Computed values

PBE+U predicts that KEuHfMoO6 (F-43m) (remark: doubtful) has a DOS within ~0.2 eV of E_F of 0.245 states/eV per atom and a near-E_F spin polarization of 1.03 %.

PBEsol predicts that tetragonal STO (I4/mcm) has a mean high-frequency relative permittivity of 6.369 and a directionally averaged long-wavelength refractive index of 2.524. As measured, SrTiO3 (Pm-3m) has an electronic permittivity of 6.2 (square of refractive index) and a refractive index of 2.2907 (at 1400 nm).

PBE gives Cu3Sn (Pmmn) (-1.6% biaxial strain in the (001) plane) a cell parameter a of 4.276 Å, a cell parameter along the b axis of 5.410 Å, a unit-cell parameter c of 5.016 Å, a mass density of 8.853 g/cm3, a mean nearest-neighbour (NN) spacing of 2.640 Å and a shortest Cu–X distance (X in the first shell) of 2.613 Å. Experimentally, Cu3Sn (Pmmn) has a = 4.32, b = 5.49, c = 4.74 Å (diffraction, on the paper's own axes). Experimentally, unstrained Cu3Sn (orthorhombic Cu3Ti type, Pmmn) has a density of 8.9 g/cm³.

HSE06@PBE predicts that MgZnSe2 (P-4m2) (+1% biaxial strain in the (100) plane, other dimensions held) has a theoretical electronic band gap of 2.53 eV.

PET-MAD-S 1.6 (machine-learned potential) predicts that Cu2PF (P-4m2) has an enthalpy of formation of -0.52 eV/atom.

HSE06 gives a two-dimensional crystal of ScSbSe2Te a theoretical electronic band gap of 1.12 eV.

rigid-ion Morse (force field) predicts that Sc2GeSiO7 (Cm) has a volume of 12.1 Å^3/atom.

PET-OMAD-S (machine-learned potential) predicts that Zn3SeTe2 (P3m1) has a stiffness matrix element C44 of 21.48 GPa, a Poisson's ratio (Voigt–Reuss–Hill average) of 0.298, an isotropic aggregate V_P of 3.911 km s⁻¹, an isotropic aggregate V_S of 2.098 km s⁻¹ and a Debye temperature derived from elastic moduli of 235.1 K.

PBE predicts that tetragonal perovskite PTO has a theoretical minimum vertical band gap of 2.884 eV.

TPSS predicts that In2AsSb (P4mm) (started as P4mm) (remark: doubtful) has a DOS within ~0.4 eV of E_F of 0.369 states/eV per atom.

PBE gives Cd8S4Se3Te (Pm) (-1% uniaxial strain along [001]) a volume of 28.4 Å^3/atom.

LDA predicts that CsCl-type iron monosilicide has a theoretical electronic band gap of 0.00 eV. When FeSi (B20, P213) is measured, the band gap is 0.06 eV (approximate value).

rev-vdW-DF2 gives LiAuTaCl6 (R3) (-3% uniaxial strain along [1-100], other dimensions held) a theoretical electronic band gap of 0.00 eV.

LDA predicts that ZrWTe8 (P422) (+0.8% uniaxial strain along [110]) has a DOS within ~0.2 eV of E_F of 0.277 states/eV per atom.

SCAN gives Y2InGaO6 (P-6m2) (+3% biaxial strain in the (0001) plane) a theoretical electronic band gap of 2.80 eV.

SevenNet-l3i5 (machine-learned potential) predicts that RhCo (Imma) has a bulk modulus of 182 GPa.